Simulation summary

In experiments on TeO2 (P41212), the formation enthalpy is -321 kJ/mol (298 K).
Task: estimate the revTPSS result for α-TeO₂.
Answer: formation energy -1.02 eV atom⁻¹

Q: What does DFT (LDA) give for MnP-type PdGe in Pnma?
A: The formation energy is -0.52 eV atom⁻¹.

In the lab, CuSO4 (Pnma) shows a = 8.39, b = 6.69, c = 4.83 Å (diffraction, on the paper's own axes).
Task: estimate the BEEF-vdW result for chalcocyanite (CuSO₄).
Answer: a-axis lattice constant 8.514 Å, b-axis length 6.864 Å and lattice parameter c 5.032 Å

Q: What does HSE06+D3 give for RbBO2 in R-3c?
A: The calculated VBM–CBM gap is 5.85 eV.

As measured, LuCo3 (R-3m) has a = 4.955, c = 24.101 Å (PuNi3 type, X-ray diffraction).
Q: What does r2SCAN+D4 give for LuCo3 in R-3m?
A: The a-axis lattice constant is 4.952 Å and the lattice parameter c is 23.547 Å.

Experimentally, CdSO4 (Pmn21) has a volume of 12.12 Å³/atom (diffraction).
Task: estimate the HSE06+D3 result for alpha-CdSO₄.
Answer: V/N 12.1 A^3/atom

Task: estimate the optB86b-vdW result for Ba₆SbB₃S₁₂ in P2₁/c.
Answer: formation energy -1.53 eV atom⁻¹

In experiments on NiSe2 (Pa-3), the formation enthalpy is -26 kcal/mol (298 K).
Task: estimate the vdW-DF3-opt2 result for pyrite-type NiSe₂.
Answer: formation energy -0.29 eV atom⁻¹

Task: estimate the r2SCANh result for Ba₅In₄Te₄S₇ in Imm2.
Answer: formation energy -1.61 eV atom⁻¹

Task: estimate the BLYP result for Ce₃Pd₃Bi₄ in I4̄3d.
Answer: V/N 27.6 A^3/atom

Task: estimate the PBE0 result for cubic perovskite EuTiO₃.
Answer: calculated VBM–CBM gap 1.32 eV

Experimentally, Rh2Si (Pnma) has a = 5.41, b = 3.93, c = 7.38 Å (X-ray diffraction, on the paper's own axes).
Q: What does revPBE give for Rh₂Si in Pnma?
A: The a-axis lattice constant is 5.512 Å, the b-axis length is 3.970 Å and the lattice parameter c is 7.448 Å.

Experimentally, TaPd3 (I4/mmm) has a volume of 15.01 Å³/atom (diffraction).
Task: estimate the OFR2 result for TiAl3-type TaPd₃.
Answer: V/N 15.0 A^3/atom

Measurements on NbCo2 (Fd-3m) find a = 6.773 Å (C15, 298 K).
Q: What does revPBE give for C15 NbCo2 in Fd-3m?
A: The a-axis lattice constant is 6.764 Å.

Q: What does PBE+D3 give for Tl2CeP2S7 in P21/c (remark: D3 may have made this false)?
A: The a-axis lattice constant is 9.342 Å, the b-axis length is 6.707 Å, the lattice parameter c is 20.319 Å and the β angle is 108.45 deg.

In experiments on Na2Ti6O13 (C2/m), the band gap is 3.5 eV (powder).
Q: What does DFT-PBE give for Na₂Ti₆O₁₃ in C2/m?
A: The calculated VBM–CBM gap is 3.00 eV.

Experiment gives HgIn2Te4 (I-4) a band gap of 0.86 eV.
Q: What does CAM-B3LYP give for defect chalcopyrite HgIn2Te4 in I-4 (on the r2SCAN+rVV10 structure)?
A: The calculated lowest direct bandgap is 3.51 eV.

Q: What does DFT-PBE give for L12 Pd3Sn in Pm-3m?
A: The formation energy is -0.50 eV atom⁻¹.

Experimentally, TiO2 (P42/mnm) has a C33 of 460 GPa (rutile, single crystal), a C44 of 124 GPa (rutile, 298 K) and a C66 of 192 GPa (rutile, 298 K).
Q: What does vdW-DF3-opt2 give for rutile (TiO₂)?
A: The elastic stiffness constant C33 is 488 GPa, the elastic stiffness constant C44 is 120 GPa and the elastic stiffness constant C66 is 226 GPa.

In the lab, CuF2 (P21/c) shows a = 3.302, b = 4.56, c = 5.352 Å (295 K, powder X-ray diffraction, on the paper's own axes).
Q: What does r2SCAN+U give for monoclinic CuF₂?
A: The a-axis lattice constant is 3.309 Å, the b-axis length is 4.536 Å, the lattice parameter c is 5.331 Å and the β angle is 121.09 deg.

Q: What does HSEsol give for Eu₂W₃O₁₂ in C2/c?
A: The magnetization M is 0.71 μ_B/atom.

As measured, NaNbO3 (Pbcm) has a smallest direct gap of 4.45 eV (295 K, spectroscopic ellipsometry).
Task: estimate the CAM-B3LYP result for antiferroelectric orthorhombic NaNbO₃ in Pbcm (on the r2SCAN structure).
Answer: calculated lowest direct bandgap 6.99 eV

Task: estimate the DFT-HSE06 result for GdPd in Cmcm.
Answer: Gd spin moment 7.11 Bohr magnetons

Q: What does vdW-DF-cx give for CaTaO₂N in Pmc2₁?
A: The a-axis lattice constant is 7.776 Å, the b-axis length is 5.541 Å and the lattice parameter c is 5.657 Å.

Q: What does HSE06, corrected for spin-orbit coupling give for BaPd(IO3)4 in P1?
A: The formation energy is -0.60 eV atom⁻¹.

Q: What does DFT-PBE give for BaZnF₄ in Cmc2₁?
A: The elastic stiffness constant C33 is 74.3 GPa, the elastic stiffness constant C44 is 15.2 GPa and the elastic stiffness constant C66 is 25.1 GPa.

Experimentally, BaTiO3 (P4mm) has a = 3.989, c = 4.029 Å (tetragonal perovskite type).
Q: What does DFT (LDA) give for tetragonal perovskite BaTiO₃?
A: The a-axis lattice constant is 3.926 Å and the lattice parameter c is 3.975 Å.

Task: estimate the r2SCAN0 result for CdI2-type TiCl2 in P-3m1.
Answer: V/N 24.3 A^3/atom

Q: What does BEEF-vdW, with its ensemble's spread give for LaAu in Pnma?
A: The formation energy is -0.81 eV atom⁻¹.

Experimentally, Y5Sn3 (P63/mcm) has a volume of 28.03 Å³/atom (diffraction).
Task: estimate the MACE-MPA-0 (a learned potential that was trained on PBE), at its own relaxed structure and not DFT's result for Y5Sn3 in P63/mcm.
Answer: V/N 28.6 A^3/atom

Task: estimate the rVV10 result for PrFe₄P₁₂ in Im3̄.
Answer: rigidity modulus μ of the isotropic aggregate 111 GPa, E_iso 264 GPa, polycrystalline Poisson's ratio ν 0.188, elastic stiffness constant C11 295 GPa, elastic stiffness constant C12 64.1 GPa and elastic stiffness constant C13 64.1 GPa

Task: estimate the PBE+D3 result for A15 Nb₃Au.
Answer: formation energy -0.11 eV atom⁻¹